{"formula": "TiNbW2N4", "sg": "Pmm2, #25", "xc": "DFT (r2SCAN)", "lattice constant a [Å]": 2.832, "lattice constant b [Å]": 2.889, "lattice constant c [Å]": 9.977, "density [g/cm³]": 11.48, "mean distance to the nearest neighbour [Å]": 2.160}
{"formula": "roquesite (CuInS2)", "xc": "vdW-DF-cx", "remark": "doubtful: the gap is so narrow that the bands may be crossed or inverted", "calculated smallest direct gap [eV]": 0.130, "measured": "band gap = 1.5 eV (optical absorption and thermoreflectance)"}
{"formula": "V2AlZn5", "sg": "C222", "xc": "DFT (LDA)", "net moment [μB/atom]": 0.44}
{"formula": "SrLa2SnO6", "sg": "R-3, #148", "case": "uniaxially strained by -1.5% along [11-20]", "xc": "DFT-PBEsol", "remark": "without LO-TO splitting", "top optical phonon [cm-1]": 610}
{"formula": "GaPS2Se2", "sg": "P1, #1", "case": "in the unit cell of AlPS2Se2", "xc": "hybrid DFT (HSE06)", "calculated smallest direct gap [eV]": 3.365}
{"formula": "Li2AcBSe4", "sg": "I-42m, #121", "xc": "DFT-PBEsol", "remark": "doubtful", "mean electronic relative permittivity": 6.875, "long-wavelength refractive index (mean over directions)": 2.622}
{"formula": "LiAgGa2S4", "sg": "I-42m, #121", "xc": "DFT-PBEsol", "static permittivity": 8.9}
{"formula": "Hf5BN4", "sg": "I4/m", "case": "at 1.5 GPa", "xc": "DFT (r2SCAN)", "change in volume [%]": -0.579}